- CHf2N2Zr (C2), +2.4% (001) biaxial strain, out-of-plane dimension fixed: DFT-PBE mean NN distance 2.306 Å, minimum first-shell distance around Hf 2.295 Å, longest Hf–neighbour distance in the first coordination sphere 2.367 Å
- Cs2RbTaS8 (I-42m): DFT (LDA) C13 9.83 GPa, C33 45.08 GPa, C44 7.05 GPa
- Mo2Ru (P-3m1): DFT-PBEsol average volume per atom 15 Å³/atom
- NaHgAsS3 (Cc): PET-MAD-S 1.6 (machine-learned potential) ΔEf -0.6 eV per atom
- ordered WS0.75Se1.25 (P3m1), biaxial ε∥ = +2%, (0001) plane: PBE+D3(BJ) out-of-plane strain normal to (0001) -0.708 %
- GaLiTe2 (R3m): DFT-PBE average volume per atom 31 Å³/atom
- AlGaO3 (Cm): SCAN (remark: doubtful: it includes the strain energy of another functional's geometry) ΔEf -2.7 eV per atom
- ordered ZnSe0.5Te0.5 (R3m), biaxial ε∥ = +1.5%, (0001) plane: DFT-PBEsol a-axis lattice constant 4.207 Å, unit cell dimension c 20.10 Å, crystal density 5.455 g/cm3, mean NN distance 2.503 Å, minimum first-shell distance around Te 2.600 Å, longest Te–neighbour distance in the first coordination sphere 2.628 Å
- WC-type MoN (P-6m2): PET-MAD-S 1.6 (machine-learned potential) (remark: without LO-TO splitting) highest-frequency Γ mode without LO–TO splitting 392 1/cm
- AsNbO4 (Pnna): DFT-PBEsol conduction-band effective mass 1.03 m_0
- CdCo4CuO8 (F-43m): CHGNet 0.3.0 (machine-learned potential) lowest zone-center optical phonon frequency (negative if imaginary) 85.33 1/cm
- rock-salt NV (Fm-3m): GFN1-xTB (tight binding) average volume per atom 8 Å³/atom [experimental value: volume = 8.77 Å³/atom (diffraction)]
- CaO3Zr (P3m1), biaxial ε∥ = -2%, (0001) plane: SevenNet-l3i5+D3(BJ) (machine-learned potential) (remark: without LO-TO splitting) highest-frequency Γ mode without LO–TO splitting 616 1/cm
- Co2NiSi6 (P-3m1): DFT-PBEsol a-axis lattice constant 3.759 Å, unit cell dimension c 9.266 Å, crystal density 5.054 g/cm3, mean NN distance 2.285 Å
- Ba2CaTi3O9 (P4/mmm): MACE-MPA-0+D3(BJ) (machine-learned potential) (remark: without LO-TO splitting) highest-frequency Γ mode without LO–TO splitting 832 1/cm
- L12 Pt3Ti: SevenNet-l3i5 (machine-learned potential) average volume per atom 15 Å³/atom [experimental value: volume = 14.80 Å³/atom (diffraction)]
- half-Heusler BiPdY, +3% [110] uniaxial strain: BLYP (remark: without LO-TO splitting) highest-frequency Γ mode without LO–TO splitting 138 1/cm
- tetragonal ClOY (P4/nmm), strained +2.25% in shear between [001] and [100]: DFT-PBE (remark: without LO-TO splitting) highest-frequency Γ mode without LO–TO splitting 505 1/cm
- Co2Au3In3 (P3m1), +1.5% uniaxial strain along [0001]: rVV10 (remark: doubtful) elastic strain energy 0.287 meV per atom
- MnS (P63/mmc): DFT-PBEsol (remark: not the ground state) magnetic moment per atom 2.1 μB per atom
- SrBaZr2O6 (Fm-3m): MACE-MPA-0 (machine-learned potential) isotropic shear modulus μ (Hill approximation) 86.70 GPa, isotropic Young's modulus in the Voigt–Reuss–Hill (VRH) scheme 218.8 GPa, C11 299.8 GPa, C12 79.80 GPa, C44 73.89 GPa, Poisson's ratio νH in the Hill approximation 0.262
- gray Se: DFT-r2SCAN C33 82.34 GPa, C44 15.45 GPa, Poisson's ratio νH in the Hill approximation 0.273, polycrystalline longitudinal sound velocity 2.386 km s⁻¹, polycrystalline shear wave velocity 1.335 km s⁻¹, Debye temperature derived from elastic moduli 144.6 K [experimental value: C33 = 76.1 GPa (trigonal, single crystal, 298 K), C44 = 14.8 GPa (trigonal, single crystal, 298 K), Poisson's ratio = 0.27 (trigonal, isotropic value calculated from elastic data), longitudinal speed of sound = 3350 m/s, or 3.35 km/s (293 K), Debye temperature = 150 K (hexagonal); Se (amorphous): transverse speed of sound = 0.96 km/s (290 K)]
- HfPtSe4 (P2/m), +3% (100) biaxial strain, out-of-plane dimension fixed: PET-OMat-S+D3(BJ) (machine-learned potential) elastic strain energy 16.88 meV per atom, direction-averaged in-plane stress σip (positive for tension) 3.755 GPa
- ordered Hf0.5Zr0.5O2 (P-4m2), with the lattice vectors of HfTiO4: DFT-PBEsol calculated band gap Eg 4.2 eV